First-principles data

At the GGA-PBE level, MgZnO2 (Pmn21, #31) (+1.6% biaxial strain in the (001) plane, other dimensions held) shows a calculated smallest direct gap of 1.738 eV. Experimentally, MgZnO2 (alloy, P63mc) has a band gap of 4.5 eV (film).
According to PBE0@PBE, LaSi2NbO8 (I-4m2) (+0.75% biaxial strain in the (001) plane) has a calculated smallest direct gap of 5.110 eV.